Simulation summary

LaScO3 (P2/m) | r²SCAN | theoretical band gap: 3.22 eV [observed: LaScO3 (Pnma): band gap 6.0 eV (onset of optical conductivity)]
HfTi3O8 (C222), -1.2% uniaxial strain along [010] | GGA-PBE | theoretical band gap: 2.26 eV
TaRe (Cmmm), +1% uniaxial strain along [010], other dimensions held | GGA-PBE | theoretical band gap: 0.00 eV
ordered Mg₀.₇₅Zn₀.₂₅O (#65), -1.6% uniaxial strain along [010] | LAK | theoretical band gap: 4.18 eV
Ag₂GeO₂ (#15), +3% uniaxial strain along [001] | GGA-PBE | theoretical band gap: 1.35 eV
Cs2SeBr6 (Fm-3m), +1% biaxial strain in the (001) plane, other dimensions held | HSE06@PBE | theoretical band gap: 2.62 eV
CsCl-type TlI (Pm-3m) | GGA-PBE | theoretical band gap: 1.82 eV [observed: TlI (Cmcm): band gap 2.79 eV]
Ge₆SiO₈ (#186) | GGA-PBE | theoretical band gap: 2.76 eV